Computed values

compound	space group	system	expt.	functional	result
CuGe₃As₄	Pmn2₁	Ga_As (site 1 of 3), 1 in every 16 substituted	-	HSE	substitutional energy -0.24 eV
Cd4HgTe5	I-4m2	(100) surface, 9.2 Å film	bulk Cd4HgTe5 (alloy, F-43m): band gap 1.05 eV (300 K, optical transmission)	HSE12s	calculated lowest direct bandgap 1.931 eV
Au7CuSn8	P-3m1	neutral Au-on-Sn antisite (site 3 of 4), 48-atom cell	-	GGA-PBEsol	average DOS within approximately ±0.4 eV of the Fermi level 0.342 states/eV per atom
Y6Au5Sn	Cmmm	neutral Y vacancy (next to 7 Au, 1 Sn and 6 Y), 36-atom cell	-	r²SCAN	average outward displacement of the defect's nearest neighbors 0.003 Å; largest displacement of a host atom 0.638 Å